Calculated properties

Crystal, Symmetry, System, Functional, E_f [eV per atom], observed
BaSb2O6, P-31m, -, DFT-r2SCAN, -2.1, -
GdCu₂Ge₂, #139, -, r²SCAN+rVV10, -0.6, -
FeCrSiO₅, #15, -, r²SCAN+U, -2.4, -
Tl₃PbInTe₃, #42, -, r²SCAN+rVV10, -0.4, -
lutetium(III) telluride, #166, -, r²SCAN+rVV10, -1.5, -
Pd₄Au₃Zn₃Sn₂, #164, ISPIN = 1, DFT-r2SCAN, -0.3, -
potassium hexafluorochromate(IV), #139, -, r²SCAN+rVV10, -3.0, -
Ta₃BN, #63, -, r²SCAN+rVV10, -1.0, -
Sr₂Mn₅As₄F₂, #115, -, DFT-r2SCAN, -1.5, -
AgCoF5, C2/c, -, r²SCAN+U, -1.8, -
La3EuO4Cl4, P4mm, -, r²SCAN+D3, -3.4, -
Dy₃In₁₄Mo₄S₃₂, #160, -, DFT-r2SCAN, -1.0, -
Tl3CrO3, P63/m, -, DFT-r2SCAN, -1.3, -
GdThSi₄, #191, -, DFT-r2SCAN, -0.6, -
Co2Mn3O8, Pmn21, -, r²SCAN+U, -1.7, -
lutetium oxyfluoride, #166, -, r²SCAN+rVV10, -4.1, -
RbCaAsO₄, #63, -, DFT-r2SCAN, -2.2, -
SrRe2O8, I4/m, -, DFT-PBE, -2.1, -
Rb₂Ba₂Sr₂W₂O₁₁, #1, -, DFT-PBEsol, -2.6, -
Nd₂Zn₆Ge₃, #189, -, DFT-PBE, -0.4, -
LiGdAu2P2, P-3m1, -, DFT-r2SCAN, -0.8, -
Ac₂Ir₂In, #15, -, DFT-r2SCAN, -0.7, -
EuTa₂O₆, #12, -, DFT-PBE, -3.0, -
Sc₄Os₃Ga₅, #38, -, DFT-r2SCAN, -0.6, -
Cs₃Fe₄(PO₄)₄, #1, -, DFT-r2SCAN, -2.1, -
Heusler Co₂TiAl, -, -, DFT-r2SCAN, -0.6, "formation enthalpy = -220 kJ/mol, or -0.57 eV/atom (powder, 298 K, high-temperature direct synthesis calorimetry)"
"chromium(II,III) fluoride", #74, -, r²SCAN+U, -2.9, -
KNa₂CuO₂, #107, -, r²SCAN+rVV10, -1.2, -
Hg3Se2Cl2, I213, -, r²SCAN+rVV10, -0.6, -
NaAsTeSe, #9, -, DFT-r2SCAN, -0.6, -
Eu2OBr2, Ibam, -, DFT-PBE, -2.4, -
VWMo, #42, -, DFT-r2SCAN, -0.1, -